[hybrid DFT (HSE06)] MgTe [P42/mnm]: volume = 35.3 Å³/atom; vs expt.: MgTe (P63mc): volume 33.00 Å³/atom (diffraction)
[r2SCAN+rVV10] YGaI4 [C2/m], ultrathin sheet, 3-layer slab: cleavage energy = 0.19 J/m2